Computed values

| compound | space group | system | method | remark | result | lab value |
|---|---|---|---|---|---|---|
| MoSTe | R3m | - | DFT (r2SCAN) | - | calculated band gap 0.58 eV | - |
| In₂SbI | P6₃mc | +2% biaxial strain parallel to (0001) | DFT (LDA) | - | calculated band gap 0.61 eV | - |
| SbBAs₂ | P3̄m1 | - | PBE+D2 | - | calculated band gap 0.00 eV | - |
| MgZn₃O₄ | Cm | under uniaxial strain of +0.5% in the [001] direction | rigid-ion Morse (force field) | - | volume 11.7 Å³ per atom | - |
| Lu₂NiGa₈ | P4/mmm | - | DFT (PBE) | - | net magnetic moment 0.00 μB per atom | - |
| NbSb₂ (niobium diantimonide) | C2/m | -0.8% biaxial strain parallel to (010) | DFT (r2SCAN) | - | density of states within about 0.2 eV of the Fermi level 0.133 states/eV per atom; energy relative to the unstrained cell 2.211 meV/atom; mean in-plane stress, positive in tension -1.816 GPa | - |
| Al2SbAs | P3m1 | - | r2SCAN+rVV10 | without LO-TO splitting | highest zone-center phonon frequency 366 cm⁻¹ | - |
| WC-type molybdenum mononitride | - | - | DFT (PBE) | without LO-TO splitting | highest zone-center phonon frequency 484 cm⁻¹ | - |
| Ga₂PAs | P4̄m2 | with the lattice vectors of In₂PAs | GFN1-xTB (tight binding) | - | bulk modulus 28 GPa | - |
| TiSnS4 | P-3m1 | +1.6% biaxial strain in the (0001) plane, other dimensions held | DFT (LDA) | - | calculated smallest direct gap 0.366 eV | - |
| TiSnSe₄ | Imma | - | MACE-MPA-0 (machine-learned potential) | - | formation energy -0.70 eV per atom | - |
| LiAsSe₂ | Cm | - | HSE06@PBE | - | calculated smallest direct gap 0.847 eV | LiAsSe2 (Cc): band gap 1.11 eV (powder) |